Computed values

Q: What does PET-OMat-S (machine-learned potential) give for AlBN2 (P3m1)?
A: The atomic volume is 8.4 Å³ per atom.

Q: What does PBEsol give for tetragonal CuIrMg4 (P4/mmm, No. 123)?
A: The atomic volume is 16.9 Å³ per atom.

Q: What does PBEsol give for Pd5AuSb (P4/mmm)?
A: The atomic volume is 16.6 Å³ per atom.

Q: What does PBEsol give for orthorhombic PdSi2 (Pnnm, No. 58)?
A: The atomic volume is 15.5 Å³ per atom.

Task: estimate the PBEsol result for Ba4Sr2N3H3 (C2/m).
Answer: atomic volume 20.8 Å³ per atom

Task: estimate the PET-MAD-S 1.6 (machine-learned potential) result for cubic LiMgPdSn (F-43m, No. 216).
Answer: atomic volume 16.8 Å³ per atom
Measurements on it find a volume of 16.54 Å³/atom (diffraction).

Q: What does PBEsol give for monoclinic Mo6Ta2W (C2/m, No. 12)?
A: The atomic volume is 15.8 Å³ per atom.

Task: estimate the r2SCAN result for hexagonal Al3Ca3IrSi2 (P-62m, No. 189).
Answer: atomic volume 19.8 Å³ per atom

Q: What does r2SCAN give for Cu2ZnGeSe4 (Fmm2)?
A: The atomic volume is 21.8 Å³ per atom.
Experiment gives Cu2ZnGeSe4 (I-42m) a volume of 21.73 Å³/atom (diffraction).

Q: What does PBEsol give for monoclinic AlO6PbSnTi (Pm, No. 6)?
A: The atomic volume is 12.2 Å³ per atom.

Task: estimate the MACE-MPA-0 (machine-learned potential) result for monoclinic Au6Co2Pd (C2/m, No. 12).
Answer: atomic volume 16.4 Å³ per atom

Task: estimate the optB86b-vdW result for orthorhombic SeZr (Cmcm, No. 63).
Answer: atomic volume 19.8 Å³ per atom

Task: estimate the PET-OMat-S (machine-learned potential) result for CuPbF6 (R-3).
Answer: atomic volume 15.2 Å³ per atom

Q: What does HSE06 give for cubic W (Im-3m, No. 229)?
A: The atomic volume is 15.8 Å³ per atom.
When W (Im-3m) is measured, the volume is 15.85 Å³/atom (298 K, diffraction).

Q: What does PBEsol give for monoclinic C3Ge3Si4 (Cm, No. 8)?
A: The atomic volume is 14.1 Å³ per atom.

Q: What does r2SCAN give for Hf3NbRh12 (Im-3m)?
A: The atomic volume is 14.8 Å³ per atom.

Task: estimate the PBEsol result for Ba2LaRuS5O (I4mm) (remark: not the ground state).
Answer: atomic volume 23.5 Å³ per atom

Task: estimate the vdW-DF-C09 result for orthorhombic Al2AsCuSe2 (F222, No. 22).
Answer: atomic volume 22.5 Å³ per atom

Q: What does r2SCAN give for rhombohedral BeCd3S2Te2 (R3m, No. 160)?
A: The atomic volume is 27.0 Å³ per atom.

Task: estimate the PET-OMAD-S (machine-learned potential) result for Li4Ti4Pt4Al3Ga (I4mm).
Answer: atomic volume 14.8 Å³ per atom

Task: estimate the PBEsol result for trigonal AlCu6La2 (P-3m1, No. 164).
Answer: atomic volume 16.8 Å³ per atom

Q: What does PET-OMat-S (machine-learned potential) give for tetragonal Ga2NY4 (I4/mmm, No. 139)?
A: The atomic volume is 23.4 Å³ per atom.

Q: What does r2SCAN give for monoclinic Pt2RhSn4 (C2/m, No. 12)?
A: The atomic volume is 20.9 Å³ per atom.

Task: estimate the PBEsol result for cubic AlFeIrMn (F-43m, No. 216).
Answer: atomic volume 12.8 Å³ per atom